| crystal | symmetry | case | method | calculated band-gap energy [eV] | expt. |
|---|---|---|---|---|---|
| GaAlB2Sb4 | Amm2 | - | hybrid DFT (HSE06) | 0.5 | - |
| CsNaMg2As2 | P4mm | on the lattice of CsNaMg2P2 | DFT (LDA) | 0.7 | - |
| CaRuRhAs2 | I-4m2 | - | optB88-vdW | 0.0 | - |
| Mg6GeO8 | Fm-3m | - | r2SCAN0 | 7.4 | - |
| Mg3Zn2Se2Te3 | R3m | - | hybrid DFT (HSE06) | 1.9 | - |
| InGa3AsSb3 | Pm | - | DFT (LDA) | 0.0 | - |
| RbBiS2 | R3m | on the lattice of CsBiS2 | PBEsol+D3(BJ) | 1.4 | unstrained RbBiS2 (R-3m): band gap 1.36 eV (300 K, thermal gap) |
| K2NiCl4 | P4/mmm | - | TPSS | 0.5 | - |
| Hf2ZrNi | P4/mmm | - | rMGGAC | 0.0 | - |
| Sr2SiF8 | C2/m | - | DFT (LDA) | 6.6 | - |
| LaSeF | P6_3mc | - | DFT (LDA) | 2.4 | LaSeF (P4/nmm): band gap 2.3 eV (powder, diffuse reflectance) |
| Mg2ScZrAu2Cu2 | P-4m2 | on the lattice of Mg2ScZrAu2Ag2 | WC | 0.0 | - |
| Cs2Rb2BeAsP | R3m | - | r2SCAN+D3(BJ)-ATM | 1.2 | - |
| TiMo5AlAg | Pmm2 | - | DFT (r2SCAN) | 0.0 | - |
| β-Pt2Si | - | - | DFT (r2SCAN) | 0.0 | - |
| TaIr2Cu | I4/mmm | +1.6% biaxial strain in the (001) plane | OFR2 | 0.0 | - |